PBEsol run on Li2InMnSe4 [P2/m] finished: volume = 19.7 Å^3/atom
r²SCAN run on YRuIr [Imma] finished: volume = 17.8 Å^3/atom
SevenNet-0 (machine-learned potential) run on Ba4CuAuSi6 [Fmm2] finished: volume = 26.0 Å^3/atom
PET-OMat-S (machine-learned potential) run on Mo6W5Ru [Immm] finished: volume = 15.8 Å^3/atom
r²SCAN run on Au2Ag2Ga [P4/mbm], -3% axial strain in the [110] direction finished: volume = 18.5 Å^3/atom
rVV10 run on C10H5ClSe3 [P-1] finished: volume = 13.9 Å^3/atom
r²SCAN run on Sr2Co2GeSi [P4mm] finished: volume = 23.4 Å^3/atom
r²SCAN run on CoPtZrSi2 [F222] finished: volume = 14.6 Å^3/atom
EAM (force field) run on alpha-magnesium, biaxially strained by +3% in the (0001) plane finished: volume = 23.8 Å^3/atom [observed: unstrained Mg (P63/mmc): volume = 23.24 Å³/atom (diffraction)]
LDA run on MnCu2Ga [P4/mmm] (remark: not the ground state; doubtful: it relaxed to a cell whose proportions differ from the given one's by over 8%) finished: volume = 11.7 Å^3/atom
r²SCAN run on NbMo2CrN2 [P4mm], +3% biaxial strain in the (001) plane (remark: doubtful) finished: volume = 12.6 Å^3/atom
HSE06 run on lanthanum tantalate (LaTaO4) [Pbca] finished: volume = 13.8 Å^3/atom [observed: volume = 13.66 Å³/atom (diffraction)]
PBEsol run on magnesium germanium nitride (MgGeN2) [R-3m], +1% axial strain in the [1-100] direction finished: volume = 9.5 Å^3/atom
HSE06+D3 run on SrI2 [R-3m] finished: volume = 47.5 Å^3/atom [observed: SrI2 (Pbca): volume = 41.45 Å³/atom (diffraction)]
PBEsol run on RhCo2Ir2Al5 [P4/mmm] finished: volume = 12.5 Å^3/atom
rVV10 run on silicon monosulfide (SiS) [C2/m] finished: volume = 23.8 Å^3/atom